Simulation summary

rhombohedral Bi1 Cu1 F6 in R-3, rhombohedral by r2SCAN -> bulk over shear modulus 0.87, longitudinal sound speed 2.83 km/s, transverse sound speed 1.91 km/s, mean sound speed 2.08 km/s, Debye temperature 255 K, minimum lattice thermal conductivity 0.63 W/(m K)
monoclinic O16 V9 Zn3 in C2, monoclinic by r2SCAN+U -> gap slope with pressure -0.6 meV/GPa, theoretical gap slope with log volume 0.12 eV, theoretical least direct gap slope with log volume 0.30 eV, log moment slope with log volume 0.26, hydrostatic bulk modulus 190 GPa
hexagonal Mn1 Ru3 Y2 in P6_3/mmc, hexagonal by r2SCAN -> site moments (Mn) 3.65 μB, site moments (Ru) -0.44 μB
orthorhombic Au1 Bi1 Sn2 in Cmcm, orthorhombic by r2SCAN+rVV10 -> absorption of a small sphere in water (400 to 700 nm) 10 μm²/μm³, absorption of a small sphere in water (700 to 1350 nm) 2.5 μm²/μm³
Y4Ga2N in I4/mmm by r2SCAN -> nearest neighbours (Y–N) 2.32 Å, nearest neighbours (Y–Ga) 2.96 Å
orthorhombic Ca1 Ge1 Se2 in Pmn2_1, orthorhombic by r2SCAN+rVV10 shifted to the HSE06 gap -> refractive index at long wavelengths 3.35, electronic permittivity 11.2, refractive index at 589 nm 3.95, birefringence at long wavelengths 0.541, birefringence at 589 nm 0.987, onset of direct absorption at 1 per μm 1.41 eV
tetragonal As1 Ir2 La2 O2 P1 in P4mm, tetragonal by r2SCAN -> absorption of a small sphere in water (400 to 700 nm) 10 μm²/μm³, absorption of a small sphere in water (700 to 1350 nm) 6.6 μm²/μm³
CdTe in Pbca by r2SCAN+rVV10 -> volume 34.9 Å³/atom [expt.: CdTe (F-43m): volume = 34.01 Å³/atom (diffraction)]
tetragonal Al1 Au2 Y1 Zn1 in I-4m2, tetragonal by r2SCAN -> wavelength (dip in reflectance) 480 nm, reflectance (dip in reflectance) 46 %
tetragonal Ir1 Mn2 Ni1 in I-4m2, tetragonal by r2SCAN -> resistivity times mean free path along worst axis 29.9 ×10⁻¹⁶ Ω m²
tetragonal Cd1 Cs2 H5 Rb1 in I4/mcm, tetragonal by r2SCAN -> distance to the next valence band 0.81 eV
orthorhombic Al5 Ir1 Pd1 Sr1 in Imm2, orthorhombic by r2SCAN -> nearest neighbours (Ir–Al) 2.37 Å, nearest neighbours (Pd–Al) 2.37 Å, nearest neighbours (Sr–Pd) 3.34 Å